Task: estimate the DFT (PBEsol) result for tetragonal GeScBiTe4 in I-4m2, #119.
Answer: atomic volume 30.7 Å³ per atom

Q: What does RPBE give for cubic BZO (uniaxially strained by -0.5% along [111])?
A: The computed minimum vertical band gap is 3.370 eV.
In the lab, unstrained BaZrO3 (cubic perovskite, Pm-3m) shows a smallest direct gap of 5.3 eV (Gamma-Gamma).

Q: What does DFT (PBEsol) give for MgCdZnSe3 in P3m1 (remark: doubtful)?
A: The εs is 9.6.

Q: What does DFT (r2SCAN) give for trigonal vanadium molybdenum nitride VMoN2 in P3m1, #156?
A: The unit-cell parameter a is 2.801 Å, the lattice parameter c is 10.98 Å, the calculated density is 7.787 g/cm3 and the average distance from each atom to its closest neighbor is 2.100 Å.

Task: estimate the DFT (PBE) result for WMoS2Se2 in P-6m2.
Answer: average electron effective mass 0.50 mₑ

Q: What does MACE-MPA-0+D3(BJ) (machine-learned potential) give for CaAl2Si2-type Mg2BaAs2?
A: The formation energy is -0.95 eV/atom.

Q: What does MACE-MPA-0 (machine-learned potential) give for orthorhombic TiSiCSn in Pmn21, #31 (remark: doubtful: it relaxed to a cell whose proportions differ from the given one's by over 8%; without LO-TO splitting)?
A: The highest Γ-point phonon frequency is 623 cm^-1.

Task: estimate the PBEsol+D3 result for orthorhombic antimony selenide iodide in Pnma, #62.
Answer: computed minimum vertical band gap 1.299 eV

Q: What does DFT (PBEsol) give for orthorhombic cobalt nickel silicide Co4NiSi10 in Immm, #71 ([100]–[001] shear strain: +1.8%)?
A: The average distance from each atom to its closest neighbor is 2.290 Å, the minimum distance from Si to its nearest neighbors is 2.281 Å and the longest center-to-vertex distance in the Si coordination polyhedron is 2.710 Å.

Q: What does DFT (PBEsol) give for GeSi2O6 in C222 (+3% biaxial strain in the (010) plane)?
A: The unit-cell parameter a is 5.297 Å, the cell parameter along the b axis is 8.709 Å, the lattice parameter c is 5.839 Å, the calculated density is 2.771 g/cm3, the average distance from each atom to its closest neighbor is 1.642 Å and the minimum distance from Si to its nearest neighbors is 1.628 Å.

Task: estimate the GLLB-SC result for a sheet of PbSnI6 (+2.4% biaxial strain in its plane).
Answer: hole effective mass (harmonic mean over directions) 1.562 mₑ

Q: What does TPSS give for monoclinic WSSe in P2/m, #10?
A: The computed electronic band gap is 0.00 eV.
As measured, WSSe (P3m1) has an optical gap of 1.9 eV (film, 1 layer, 0 K, photoluminescence).

Q: What does DFT (r2SCAN) give for orthorhombic TiCaAsI in Pmm2, #25?
A: The net magnetization is 0.50 μ_B/atom.

Task: estimate the DFT (LDA) result for β-hafnium nitride iodide.
Answer: average electron effective mass 1.03 mₑ

Task: estimate the DFT (PBE) result for orthorhombic lead zirconium titanium oxide Pb3ZrTi2O9 in Cmmm, #65 (P = 6 GPa).
Answer: computed minimum vertical band gap 2.111 eV

Q: What does DFT (LDA) give for a freestanding sheet of BiScSb2Te6 (in-plane εxx = εyy = +1.5%) (remark: doubtful)?
A: The ionization potential (IP) is 5.14 eV.